First-principles data

r2SCAN run on O15 Pb5 V4 Zr1 (Pmm2, no. 25) finished: net magnetization = 0.00 μB/atom
PBE+D3(BJ) run on Cs2 Cu1 F6 Sb1 (P4/mmm, no. 123), at 5 GPa finished: average volume per atom = 17.3 A^3/atom
PBE run on Hf1 N2 Ti1 Zr2 (Amm2, no. 38) finished: density of states N(E) averaged over approximately EF ± 0.2 eV = 0.509 states/eV per atom
PBE+U run on CoF2 (P42/mnm) finished: average volume per atom = 12.1 A^3/atom [experiment: volume = 11.68 Å³/atom (293 K, diffraction)]
PBEsol run on Janus SnSSe (P3m1, no. 156) (remark: doubtful: it includes the strain energy of another functional's geometry) finished: enthalpy of formation = -0.34 eV/atom
PBEsol run on Nb3 O8 Zr1 (Cm, no. 8) finished: average volume per atom = 13.8 A^3/atom
AM05 run on CdTe (cadmium(II) telluride), +3.6% uniaxial strain along [001] finished: lowest Γ-point phonon frequency excluding acoustic modes (imaginary reported as negative) = 134.2 cm⁻¹
PBEsol run on Pt1 S3 Se1 Sn1, free-standing 2D crystal, +3% uniaxial strain along a shortest lattice vector finished: theoretical band gap Eg = 1.23 eV
GW (G0W0 from PBE) run on anatase titanium(IV) oxide (I41/amd, no. 141) finished: theoretical band gap Eg = 3.50 eV [experiment: band gap = 3.2 eV (anatase)]
r2SCAN run on Co1 P1 W1 (Pnma, no. 62), +1% uniaxial strain along [010], other dimensions held finished: density of states N(E) averaged over approximately EF ± 0.4 eV = 0.549 states/eV per atom, E_strain = 1.361 meV per atom, σ (uniaxial, tension positive) = 3.811 GPa
PBE+U run on Cr2GeO5 (Cmc21) finished: maximum local spin moment = 2.980 μ_B
PET-OMAD-S (machine-learned potential) run on Hf1 Si4 Zr3 (Pmmn, no. 59) finished: lowest Γ-point phonon frequency excluding acoustic modes (imaginary reported as negative) = -119.4 cm⁻¹
PET-OMAD-S (machine-learned potential) run on TiCr3Al2C2 (P3m1), +1.12% shear strain between [1-100] and [11-20] finished: E_strain = 0.463 meV per atom, shearing stress = 1.157 GPa
r2SCAN run on Cl6 Mn1 Sn1 (R3, no. 146), +1% biaxial strain in the (0001) plane finished: maximum local spin moment = 4.409 μ_B
SevenNet-0 (machine-learned potential) run on SnMoS4 (Imma), at 0.5 GPa finished: average volume per atom = 22.3 A^3/atom
PET-OMat-S (machine-learned potential) run on Co1 Cs2 F6 Na1 (Fm-3m, no. 225) finished: average volume per atom = 16.9 A^3/atom
GW (G0W0 from PBE) run on GaAlAs2 (P3m1), +2% biaxial strain in the (0001) plane finished: theoretical lowest direct band-gap energy E_dir = 1.117 eV
PET-OMat-S (machine-learned potential) run on C4 Cr1 Ta1 V2 (C2/m, no. 12) finished: K0 = 251 GPa
PBE+U run on Fe4 Gd1 O12 Y3 (Pm, no. 6) finished: maximum local spin moment = 6.840 μ_B
r2SCAN run on Mn2 O8 S1 Se1 (Amm2, no. 38), no spin finished: average volume per atom = 10.8 A^3/atom
PET-OMat-S (machine-learned potential) run on Ge1 O4 Sn1 (P21/c, no. 14), +1.5% biaxial strain in the (100) plane finished: average volume per atom = 11.4 A^3/atom
PBE run on Cu7 In1 O4 (C2/m, no. 12), +3.6% biaxial strain in the (001) plane finished: hole conductivity effective mass (directional harmonic mean) = 1.305 m_0
r2SCAN run on Ge9 Si1 (I-4m2, no. 119), +2.4% biaxial strain in the (001) plane finished: lattice parameter along the a axis = 4.095 Å, c-axis lattice parameter = 27.66 Å, theoretical density = 4.882 g/cm3, mean NN distance = 2.467 Å, shortest Si–neighbor distance in the first coordination shell = 2.443 Å, first-shell Si bond distance (max.) = 2.443 Å
PBEsol run on TiSi5C6 (P3m1) finished: hole conductivity effective mass (directional harmonic mean) = 0.794 m_0
LDA run on Ce2 O6 Sn1 (P-3m1, no. 164) finished: theoretical band gap Eg = 1.55 eV
PBEsol run on Fe1 Mo1 Si2 (P21, no. 4), +4.5% shear strain between [010] and [100] finished: net magnetization = 0.05 μB/atom
PBEsol run on B1 zinc telluride finished: density of states N(E) averaged over approximately EF ± 0.2 eV = 0.513 states/eV per atom, mean Fermi speed = 6.316 10⁵ m/s
PET-MAD-S 1.6+D3(BJ) (machine-learned potential) run on Bi3 In1 S3 Se3 (R3m, no. 160) finished: lowest Γ-point phonon frequency excluding acoustic modes (imaginary reported as negative) = 18.65 cm⁻¹
MACE-MPA-0 (machine-learned potential) run on TaZrSi2 (R-3m) finished: average volume per atom = 17.9 A^3/atom
PBE+D3(BJ) run on Ge1 N2 Si1 (P3m1, no. 156) (remark: without LO-TO splitting) finished: ω_max(Γ) = 893 cm⁻¹
LDA run on Nb1 O6 Pb1 Sr2 (Fm-3m, no. 225) finished: average volume per atom = 14.8 A^3/atom
GFN1-xTB (tight binding) run on beta-trisilicon tetranitride (P63/m, no. 176), +3.6% uniaxial strain along [1-100], other dimensions held finished: CBM effective mass = 1.28 m_0 [experiment: Si3N4 (amorphous): electron mass = 0.5 m_e (film, approximate value)]